Calculated properties

Formula	Space group	Case	experimental value	Method	Remark	Volume [Å³ per atom]
hollandite-type Ru4KO8	-	uniaxial strain ∥ [001]: +0.5%	unstrained Ru4KO8 (I4/m): volume = 11.75 Å³/atom (diffraction)	PBE	-	12.0
MoP	#187	(0001) in-plane biaxial strain of +1.2%	unstrained MoP (P-6m2): volume = 14.35 Å³/atom (diffraction)	PBEsol	-	14.4
ordered Hf0.25Zr0.25Ti0.5Si	#6	-	-	SevenNet-l3i5 (machine-learned potential)	-	16.4
Pb2F2ClBr	#99	uniaxial strain ∥ [100]: -1.5%	-	PET-MAD-S 1.6 (machine-learned potential)	-	21.5
SbB2N3	#167	-	-	vdW-DF2	doubtful: it relaxed to a cell whose proportions differ from the given one's by over 8%	13.2
ordered Cd0.5Hg0.5BeS2	#156	-	-	PBE+rVV10L	-	19.7
Co3Ti3GeSi2	#189	-	-	SevenNet-0 (machine-learned potential)	-	13.3
ordered Hf0.6Zr0.4N	#71	-	-	PBEsol	-	11.5
Ru3Mo	#187	-	-	PET-OMat-S (machine-learned potential)	-	14.3
Pt7Co6Fe	#123	pressurized to 5 GPa	-	PET-OMat-S (machine-learned potential)	-	12.7
VNbTi2N4	#12	(100) in-plane biaxial strain of -0.8%	-	GFN1-xTB (tight binding)	-	8.1
WMo	P21/m	-	-	EAM (force field)	-	15.8
Ba2TiMoO6	P4/mmm	-	-	CHGNet 0.3.0 (machine-learned potential)	-	13.8
Ti2CaPbO6	#25	-	-	PBE	-	13.6
Rh3DyC	#221	-	-	PBEsol	-	14.0
TaYO4	#14	-	TaYO4 (P2/c): volume = 12.21 Å³/atom (diffraction)	SevenNet-l3i5 (machine-learned potential)	-	13.5
LaFeGe3	I4mm	-	volume = 19.01 Å³/atom (295 K, diffraction)	LDA	-	17.9
MgGaScO4	#160	(10-10) in-plane biaxial strain of +3%	-	PET-MAD-S 1.6 (machine-learned potential)	-	11.6
ZnIr2Si2	#164	(0001) in-plane biaxial strain of +1%	-	PET-MAD-S 1.6 (machine-learned potential)	-	14.7
GaCo4Ge3	#26	pressurized to 3 GPa	-	PBE	-	13.0
WMoTe4	P-6m2	-	-	rev-vdW-DF2	-	25.4
VNaSe2O8	#12	-	-	PBE+U	-	14.4
YOCl	#129	-	volume = 16.75 Å³/atom (diffraction)	PBE	-	17.2
AlB2-type VB2	P6/mmm	-	volume = 7.93 Å³/atom (295 K, diffraction)	PBEsol	-	7.7
S	#221	uniaxial strain ∥ [111]: +0.5%	unstrained S (Fddd): volume = 25.32 Å³/atom (diffraction)	vdW-DF-C09	doubtful: the k-mesh, or the interpolation on it, may be too coarse	16.9
GaS	#194	initial structure: NiAs type	-	PBE+D4	-	17.7
SnCuNi2	#216	pressurized to 4 GPa	SnCuNi2 (Fm-3m) at ambient pressure: volume = 13.05 Å³/atom (diffraction)	PBEsol	-	12.8
Hf2CN	#166	-	-	PET-OMAD-S (machine-learned potential)	-	11.8
SnTe2	#186	-	-	r2SCAN+rVV10	-	31.9
8H-SiC	-	-	volume = 10.34 Å³/atom (8-layer polytype, diffraction)	BLYP	-	10.8
TaVO4	#109	-	-	PBE	-	11.2
Ga4NPAs2	#82	(001) in-plane biaxial strain of +2%	-	BLYP	-	21.3